Computed values

Crystal, Symmetry, Case, experiment, Method, Remark, Result
Sr2ZnCdO2Se2, No. 8, -, -, r²SCAN+D3(BJ), -, average electron effective mass 0.24 m₀
ZrMoC2, No. 194, -, -, r²SCAN, -, heat of formation -0.65 eV/atom
ScNi4Ga, No. 216, -, -, r²SCAN, -, volumetric mass density 7.709 g/cm^3; average distance from each atom to its closest neighbor 2.496 Å; a 6.703 Å; average of the 16 shortest interatomic distances from the Ga site 2.808 Å
Ca2Ga4SO7, No. 160, -, -, PBEsol, -, heat of formation -2.02 eV/atom
beta-titanium(III) bromide, -, at 3 GPa, -, rVV10, "doubtful: the k-mesh, or the interpolation on it, may be too coarse", density of states within about 0.2 eV of the Fermi energy 0.794 states/eV per atom; DOS spin polarization near EF 36.97 %; largest atomic spin magnetic moment 0.106 μB
ZrW2O8 (zirconium tungstate), No. 12, -, ZrW2O8 (P213): volume = 17.44 Å³/atom (diffraction), rVV10, doubtful, average volume per atom 16.1 Å3/atom
TaNbAl6, No. 123, -, -, r²SCAN, without LO-TO splitting, top zone-centre optical mode 350 cm-1
SrAg5, No. 216, at 1 GPa, SrAg5 (P6/mmm) at ambient pressure: volume = 21.47 Å³/atom (diffraction), LDA, -, average volume per atom 19.1 Å3/atom